DFT results

According to GGA-PBEsol, NiAs-type MnSb (space group P63/mmc) (spins alternating (10-10) planes) has a total magnetic moment per atom of 0.00 μ_B/atom. When MnSb (P63/mmc) is measured, the saturation moment per atom is 1.75 μB. At the GGA-PBEsol level, Ge$_5$Si$_7$ (space group P3m1) (uniaxially strained by -1% along [1$\bar{1}$00]) shows a lattice constant a of 3.873 Å, a unit-cell parameter c of 19.34 Å, a crystal density of 3.674 g/cm³, an average nearest-neighbor distance of 2.382 Å, a d$_{min}$(Si–first shell) of 2.366 Å and a distance from silicon to the furthest atom in its first coordination sphere of 2.415 Å. According to GGA-PBEsol, HfPb5C3Ge3 (space group P3m1) (at 8 GPa) has a V/N of 20.1 Å³ per atom. At the GGA-PBEsol level, O$_8$ScTa$_2$Y (space group P2) (under biaxial strain of +1.6% in the (001) plane, other dimensions fixed) shows a strain-induced change in total energy of 6.095 meV atom⁻¹ and an average in-plane normal stress (+ tensile, − compressive) of 5.402 GPa.